Crystal, Symmetry, System, Functional, Remark, Highest-frequency Γ mode without LO–TO splitting [cm^-1], observed
tetragonal Pt2Si, -, -, rev-vdW-DF2, without LO-TO splitting, 336, -
SrZn2In, F-43m, in the SrMg2In lattice, r2SCAN meta-GGA, without LO-TO splitting, 125, -
HfRhCuSn, F-43m, -, SevenNet-0 (machine-learned potential), without LO-TO splitting, 149, -
Hf4InGa, C2/m, -, r2SCAN meta-GGA, doubtful: it relaxed to a cell whose proportions differ from the given one's by over 8%; without LO-TO splitting, 190, -
ZnAl2SnAs4, I-42m, -, PET-OMAD-S (machine-learned potential), without LO-TO splitting, 351, -
V3P, Pm-3n, -, GGA-PBEsol, without LO-TO splitting, 353, -
YRu2P2, I4/mmm, -, SevenNet-0 (machine-learned potential), without LO-TO splitting, 323, -
ZnCd3Te4, Pmm2, -, GGA-PBEsol, without LO-TO splitting, 173, -
Sn2PtTe6, P-3m1, -, r²SCAN+rVV10, without LO-TO splitting, 188, -
Mg4ZnSe5, I4/m, -, r2SCAN meta-GGA, without LO-TO splitting, 235, -
double perovskite Sr2AlTaO6, Fm-3m, "+2.4% uniaxial strain along [001], other dimensions held", BEEF-vdW, without LO-TO splitting, 804, -
SiS2, Ibam, under 6 GPa, HSE06+D3(BJ), without LO-TO splitting, 667, "SiS2 (bulk chain structure of edge-sharing tetrahedra, Ibam) at ambient pressure: highest zone-centre phonon 630 cm⁻¹ (Raman)"